DFT results

crystal, space group, method, atomic volume [Å^3/atom], experiment
chalcopyrite AgAlS2, I-42d, PBEsol, 21, volume = 20.80 Å³/atom (diffraction)
ordered AlAs0.5Sb0.5, P3m1, r²SCAN, 26, -
orthorhombic calcium chloride, Pnnm, PET-OMat-S (machine-learned potential), 29, volume = 28.09 Å³/atom (diffraction)
Pt2GeSi, Pmma, SevenNet-l3i5 (machine-learned potential), 15, -
Ta2NbTe6 (tantalum niobium telluride), Cm, PBE, 27, -
Mg3Si2GeP6, P31m, SevenNet-l3i5 (machine-learned potential), 22, -
KO3Cl phase II, -, PBEsol, 17, KO3Cl (P21/m): volume = 17.05 Å³/atom (diffraction)
Ta2Te (tantalum telluride), P4/nmm, rev-vdW-DF2, 22, -
intermetallic Sr2LaIn, Fm-3m, PET-MAD-S 1.6 (machine-learned potential), 36, -
In8N2SbPAs4, P1, PET-MAD-S 1.6 (machine-learned potential), 25, -
TaNbN (tantalum niobium nitride), P4/nmm, PET-OMat-S (machine-learned potential), 13, -
L12 titanium trialuminide, -, PBE, 16, -
AlB5N6, P-62m, rVV10, 10, -
Ruddlesden-Popper Ba2PbO4, I4/mmm, SevenNet-l3i5+D3(BJ) (machine-learned potential), 18, volume = 17.53 Å³/atom (diffraction)
CsCd4As3 (cesium cadmium arsenide), R-3m, PET-OMAD-S (machine-learned potential), 27, "CsCd4As3 (P4/mmm): volume = 27.29 Å³/atom (200 K, diffraction)"
HfN, Immm, PBE, 12, HfN (Fm-3m): volume = 11.53 Å³/atom (diffraction)
TiMoCS, P-6m2, PBE, 13, -
Ba3Pd6P3SbAs2, Cm, PET-OMAD-S (machine-learned potential), 21, -
intermetallic AgCu2Sn, Ama2, PET-OMat-S (machine-learned potential), 16, -
Li2Ag5, C2/m, PET-OMAD-S (machine-learned potential), 16, -
rubidium chloride, Pm-3m, LDA, 27, RbCl (Fm-3m): volume = 35.60 Å³/atom (diffraction)
Na6ZnSe3S, P63mc, r²SCAN, 23, -
triniobium octabromide, R-3m, PBE+D3(BJ), 25, volume = 25.64 Å³/atom (diffraction)
B2 LiAg, -, r²SCAN, 16, volume = 15.90 Å³/atom (diffraction)
ST12 silicon, -, PBE, 18, "Si (Fd-3m): volume = 20.02 Å³/atom (298 K, diffraction)"
tiemannite (mercury selenide), -, LDA, 28, volume = 28.07 Å³/atom (diffraction)
HfIrSi2 (hafnium iridium silicide), Pmn21, PET-OMat-S (machine-learned potential), 15, -
YScIn2O6, R3, SevenNet-0 (machine-learned potential), 13, -
CdO, F-43m, PBEsol, 16, CdO (Fm-3m): volume = 12.95 Å³/atom (diffraction)
InGaAsSb, R3m, LDA, 28, -
Ti2InN3, P-3m1, MACE-MPA-0 (machine-learned potential), 11, -
YTi3O6 (yttrium titanium oxide), R3, PBE, 12, -